DFT results

DFT (LDA) gives Ta$_{3}$W$_{2}$ (space group Fmmm, no. 69) a density of states within about 0.2 eV of the Fermi level of 0.841 states/eV per atom.
DFT (LDA) predicts that SrNbO2Se (space group P4/mmm) has a bulk modulus of 135 GPa.
r2SCAN+D3(BJ) predicts that NbScSe$_{2}$Te$_{2}$ (space group P$\bar{6}$m2, no. 187) (on the lattice of YNbSe2Te2) has a calculated band gap of 0.00 eV.
DFT-PBEsol gives Sn$_{2}$GePb (space group Pmm2, no. 25) (+1.2% shear strain between [010] and [001]) a density of states within about 0.2 eV of the Fermi level of 0.147 states/eV per atom, an energy relative to the unstrained cell of 0.399 meV/atom and a shear stress of 0.315 GPa.
DFT-PBE predicts that Ni$_{4}$GeSi$_{3}$ (space group R3, no. 146) has a density of states within about 0.2 eV of the Fermi level of 0.364 states/eV per atom.
DFT-PBE predicts that NiOs$_{3}$Sb$_{3}$As$_{5}$ (space group Pm, no. 6) (-1% biaxial strain in the (001) plane) has a volume of 18.7 Å³/atom.
HSE06@PBE predicts that Ga$_{2}$TeSe (space group P$\bar{6}$m2, no. 187) has a calculated band gap of 0.75 eV. In the lab, GaTe0.5Se0.5 (alloy, monoclinic, C2/m) shows a band gap of 1.8 eV (nanostructure, photoluminescence).
rev-vdW-DF2 gives SnGeBi$_{4}$Se$_{8}$ (space group C2/m, no. 12) a calculated band gap of 0.23 eV.